Y₅PtZn₄ (space group No. 123), (101) surface, 6.9 Å thick layer
functional: HSEsol
calculated energy gap: 0.00 eV

Co₅Cu₃ (space group No. 42), neutral Co monovacancy (V_Co) (next to 7 Co and 5 Cu), 32-atom supercell
functional: r²SCAN
electronic DOS in a window of about ±0.4 eV centered on the Fermi energy: 0.729 states/eV per atom
DOS spin polarization near E_F: -61.50 %
total spin moment m_s of the cell: 35.32 μ_B
maximum site-projected spin moment: 2.006 μ_B

Hf₂TaSSe₅, Nb replacing Ta (Nb_Ta) in a sheet, 1-in-5 replacement
functional: HSE
remark: doubtful: the cells may differ in a second way, such as a distortion that only some of them made, so their differences needn't come from the stated change
electronic DOS in a window of about ±0.4 eV centered on the Fermi energy: 0.236 states/eV per atom

PdAg₂ (space group No. 139), (001) surface, 11.8 Å thick layer
functional: r²SCAN
average distance from each atom to its closest neighbor: 2.800 angstrom
film thickness (nucleus to nucleus): 9.780 angstrom
closest atom–atom distance: 2.793 angstrom

CoAu3Cu2Sn6 (space group C2/m), (100) surface, 13.0 Å film
functional: HSE
electronic DOS in a window of about ±0.2 eV centered on the Fermi energy: 0.381 states/eV per atom

Rh₃Ga (space group No. 221), (111) surface, 6.6 Å thick layer
functional: r2SCAN+SOC
work function φ: 4.88 eV

Ca₃PtAl₃Sn₂ (space group No. 189)
functional: PET-MAD-S 1.6 (machine-learned potential)
K_0: 62 GPa

PdRuF₆ (space group No. 148)
functional: GGA-PBEsol
remark: doubtful
electronic DOS in a window of about ±0.2 eV centered on the Fermi energy: 0.759 states/eV per atom
DOS spin polarization near E_F: 19.64 %

RhPd₃As₈ (space group No. 148), (0001) surface, 6.9 Å thick layer
functional: r2SCAN-L
remark: doubtful: the cells may differ in a second way, such as a distortion that only some of them made, so their differences needn't come from the stated change
work function φ: 4.78 eV

SnSe (space group No. 11)
functional: r2SCAN+rVV10
average volume per atom: 26.5 Å³/atom
experiment: SnSe (Fm-3m): volume = 27.27 Å³/atom (diffraction)

CeSF (space group No. 129)
functional: GGA-PBEsol
DOS spin polarization near E_F: 95.85 %
maximum site-projected spin moment: 0.830 μ_B

VMo4 (space group C2/m), (100) surface, 12.6 Å film
functional: HISS
electronic DOS in a window of about ±0.2 eV centered on the Fermi energy: 0.489 states/eV per atom

KOsF₆ (space group No. 148), (112̄0) surface, 7.5 Å thick layer
functional: HSE
calculated energy gap: 3.78 eV

ordered CsNa₀.₅Li₁.₅As (space group No. 6), Hg replacing Na (Hg_Na), 1-in-4 replacement
functional: LDA
calculated energy separation between the highest filled and lowest empty states: 0.000 eV

BaAuGe (space group No. 187), (112̄0) surface, 11.1 Å thick layer
functional: r²SCAN
average distance from each atom to its closest neighbor: 2.829 angstrom
film thickness (nucleus to nucleus): 9.183 angstrom
closest atom–atom distance: 2.494 angstrom

Sc₂AlNbO₇ (space group No. 8), (010) surface, 13.3 Å thick layer
functional: GGA-PBEsol
electron affinity (EA): 2.63 eV

ordered Cd₀.₂Hg₀.₆Zn₀.₂S (space group No. 8), neutral S monovacancy (V_S) (site 3 of 5), 30-atom supercell, referenced to the pure elements
functional: GGA-PBEsol
formation enthalpy: 1.37 eV

ScInN2 (space group P3m1), Y substituting for Sc (site 2 of 2), 1 in 8
functional: HSE
calculated widest band gap in the vicinity of the Fermi level: 2.172 eV
calculated energy separation between the highest filled and lowest empty states: 2.172 eV

CuGe2As3 (space group Cc), (010) surface, 5.9 Å film
functional: GGA-PBEsol
surface formation energy: 0.74 J/m^2

Pt₃S₂Se₂Te₂ (space group No. 12), (110) surface, 11.0 Å thick layer
functional: HSE
electronic DOS in a window of about ±0.2 eV centered on the Fermi energy: 0.281 states/eV per atom

hexagonal Sb2Te (space group P-3m1), Mn substituting for Sb (site 3 of 3), 1 in 24
functional: HSE
remark: doubtful: it includes the strain energy of another functional's geometry
ΔE_sub: 0.71 eV

RbLi₂YCl₆ (space group No. 148), neutral Li monovacancy (V_Li), 40-atom supercell, referenced to the pure elements
functional: HSE
remark: doubtful: it includes the strain energy of another functional's geometry
formation enthalpy: 5.82 eV

PdPS (space group No. 198), neutral S monovacancy (V_S), 24-atom supercell, referenced to the pure elements
functional: SevenNet-l3i5 (machine-learned potential)
formation enthalpy: 1.27 eV

Mn5FeCo4 (space group P4/mmm), (110) surface, 7.9 Å film
functional: r²SCAN
surface formation energy: 2.38 J/m^2

Rb₂SbSnH (space group No. 11)
functional: PET-OMat-S (machine-learned potential)
average volume per atom: 36.4 Å³/atom

MoO2 (space group Fm-3m), (111) surface, 8.5 Å film
functional: r2SCAN+D3(BJ)-ATM
electron affinity (EA): 4.17 eV

Sr2Zn4AlGe3 (space group P-4m2), neutral Zn vacancy (site 1 of 3), 30-atom cell
functional: AM05
electronic DOS in a window of about ±0.4 eV centered on the Fermi energy: 0.290 states/eV per atom

ordered In₀.₂Ga₀.₂Al₀.₆Sb (space group No. 160)
functional: r²SCAN
conduction-band effective mass: 0.07 m0

Y4SnSbSeS (space group P2/m)
functional: PET-OMat-S (machine-learned potential)
VRH shear modulus G: 34.71 GPa
Hill Young's modulus E_H: 88.10 GPa
highest Γ-point phonon frequency of the simulation cell: 214.9 cm^-1
Y₄SnSbSe₂–Y₄SnSbS₂ mixing energy (P2/m endmembers as reference): 2.281 meV/atom
Poisson's ratio (Hill): 0.269
longitudinal sound velocity v_l (polycrystalline): 4.442 km/s

Mg2NiCu (space group Fm-3m)
functional: GGA-PBEsol
average volume per atom: 14.3 Å³/atom

HfAuIn (space group Cmcm)
functional: r²SCAN
electronic DOS in a window of about ±0.4 eV centered on the Fermi energy: 0.349 states/eV per atom

Sc₂TiSnN (space group No. 123), In replacing Sc (In_Sc), 1-in-12 replacement
functional: r²SCAN
electronic DOS in a window of about ±0.4 eV centered on the Fermi energy: 0.804 states/eV per atom